Al [Fm-3m, cubic]
functional: r2SCAN
electronic DOS in a window of about ±0.4 eV centered on the Fermi energy: 0.374 states/eV per atom
Drude plasma energy ħω_p averaged over directions: 12.34 eV
⟨ρλ⟩ (orientational average): 5.373 10⁻¹⁶ Ω m²
experiment: plasma energy = 15.3 eV (Drude fit to optical data), product of resistivity and mean free path = 7.6 10⁻¹⁶ Ω m² (single crystal, by Fuchs' model, residual resistivity against thickness)

PdPtTe2 [P21/m], Ag substituting for Pt, 25% Ag
functional: PBEsol
electronic DOS in a window of about ±0.4 eV centered on the Fermi energy: 0.491 states/eV per atom

Ti3TaSi8 [Amm2, orthorhombic], Sb_Si center (next to 4 Si, 1 Ta and 3 Ti), 12.5% Sb
functional: PBE
electronic DOS in a window of about ±0.4 eV centered on the Fermi energy: 0.488 states/eV per atom

Mg2CdAs2 [P-4m2, tetragonal]
functional: TPSS
electronic DOS in a window of about ±0.4 eV centered on the Fermi energy: 0.141 states/eV per atom

NiSb3 [Im-3, cubic], Fe_Ni center, 12.5% Fe
functional: WC
remark: doubtful
electronic DOS in a window of about ±0.4 eV centered on the Fermi energy: 0.442 states/eV per atom

TiSTe, nanosheet, under +3% of biaxial strain in its plane
functional: r²SCAN+D3(BJ)-ATM
electronic DOS in a window of about ±0.4 eV centered on the Fermi energy: 0.300 states/eV per atom

Fe4AsP [P4mm, tetragonal], Zn_As center, 12.5% Zn
functional: r2SCAN
remark: not the ground state
electronic DOS in a window of about ±0.4 eV centered on the Fermi energy: 0.859 states/eV per atom
spin polarization near the Fermi level: -34.11 %
net spin magnetisation per cell: 72.31 Bohr magnetons
highest spin magnetic moment among all atomic sites: 2.748 Bohr magnetons

WSiC2 [P63mc, hexagonal], V_W^0 center, 32-atom cell
functional: MS2
electronic DOS in a window of about ±0.4 eV centered on the Fermi energy: 0.348 states/eV per atom

SrIr2 [Fd-3m, cubic]
functional: LDA
electronic DOS in a window of about ±0.4 eV centered on the Fermi energy: 1.016 states/eV per atom

TaNbCS2, sheet
functional: WC
electronic DOS in a window of about ±0.4 eV centered on the Fermi energy: 0.281 states/eV per atom

fluorite-type CoSi2 [Fm-3m, cubic], Sn_Si center, 1 in 16
functional: PBE
electronic DOS in a window of about ±0.4 eV centered on the Fermi energy: 0.350 states/eV per atom

TaAl5 [P6322, hexagonal], Hg_Al center (site 2 of 3), 3.33% Hg
functional: PBE
electronic DOS in a window of about ±0.4 eV centered on the Fermi energy: 0.463 states/eV per atom

YLuB4C4 [P4/m, tetragonal], V_C^0 center, 40-atom cell
functional: r2SCAN
electronic DOS in a window of about ±0.4 eV centered on the Fermi energy: 0.168 states/eV per atom

RuPt3 [Imm2, orthorhombic]
functional: LDA
electronic DOS in a window of about ±0.4 eV centered on the Fermi energy: 1.477 states/eV per atom

CdSiH6 [R-3, rhombohedral], V_Si^0 center, 32-atom cell
functional: PBE
electronic DOS in a window of about ±0.4 eV centered on the Fermi energy: 0.139 states/eV per atom

hexagonal-diamond Ge
functional: GFN1-xTB (tight binding)
electronic DOS in a window of about ±0.4 eV centered on the Fermi energy: 0.092 states/eV per atom

GaB5N5P [P3m1, trigonal]
functional: GFN1-xTB (tight binding)
remark: doubtful: it relaxed to a cell whose proportions differ from the given one's by over 8%
electronic DOS in a window of about ±0.4 eV centered on the Fermi energy: 0.262 states/eV per atom

SnGe4Si [P3m1, trigonal], Sn_Ge^0 center (next to 3 Ge and 1 Sn), 24-atom cell
functional: optB86b-vdW
electronic DOS in a window of about ±0.4 eV centered on the Fermi energy: 0.078 states/eV per atom

B2 CoFe, B_i^0 center, 32-atom cell
functional: PBEsol
electronic DOS in a window of about ±0.4 eV centered on the Fermi energy: 0.737 states/eV per atom
spin polarization near the Fermi level: -50.74 %
net spin magnetisation per cell: 68.33 Bohr magnetons
highest spin magnetic moment among all atomic sites: 2.705 Bohr magnetons

TiNbN2 [P4/mmm, tetragonal]
functional: r2SCAN
electronic DOS in a window of about ±0.4 eV centered on the Fermi energy: 0.446 states/eV per atom

fcc Au, H_i^0 center, 27-atom cell
functional: PBE
remark: doubtful
electronic DOS in a window of about ±0.4 eV centered on the Fermi energy: 0.293 states/eV per atom

HfZrTi2Si8 [Cm, monoclinic]
functional: WC
electronic DOS in a window of about ±0.4 eV centered on the Fermi energy: 0.292 states/eV per atom

AlNi [C2/m]
functional: WC
electronic DOS in a window of about ±0.4 eV centered on the Fermi energy: 0.433 states/eV per atom

Li3Ag [Fm-3m, cubic], Li_Ag^0 center, 32-atom cell
functional: vdW-DF-cx
electronic DOS in a window of about ±0.4 eV centered on the Fermi energy: 0.382 states/eV per atom

TaAlB4 [Pmmm, orthorhombic], Si_Al center, 1 in 4
functional: PBE
electronic DOS in a window of about ±0.4 eV centered on the Fermi energy: 0.200 states/eV per atom

SbAs [C2/m, monoclinic]
functional: revTPSS
electronic DOS in a window of about ±0.4 eV centered on the Fermi energy: 0.166 states/eV per atom

RuIrBr6 [P-31m], Te substituting for Br, 1 in 18
functional: PBEsol
electronic DOS in a window of about ±0.4 eV centered on the Fermi energy: 0.488 states/eV per atom

C15 TaV2 [Fd-3m, cubic]
functional: PBEsol
electronic DOS in a window of about ±0.4 eV centered on the Fermi energy: 1.320 states/eV per atom

HfNbTi2O8 [Cmm2, orthorhombic]
functional: PBE
electronic DOS in a window of about ±0.4 eV centered on the Fermi energy: 0.332 states/eV per atom
spin polarization near the Fermi level: 48.86 %
highest spin magnetic moment among all atomic sites: 0.338 Bohr magnetons

WGeSi [Amm2, orthorhombic], Ga_Ge center (next to 5 Ge and 5 W), 1 in 8
functional: PW91
electronic DOS in a window of about ±0.4 eV centered on the Fermi energy: 0.217 states/eV per atom

AuInSn2 [P-6m2, hexagonal], Zn_Au center, 25% Zn
functional: WC
remark: doubtful
electronic DOS in a window of about ±0.4 eV centered on the Fermi energy: 0.517 states/eV per atom

ReMoO6 [P4mm, tetragonal]
functional: PBEsol
electronic DOS in a window of about ±0.4 eV centered on the Fermi energy: 0.167 states/eV per atom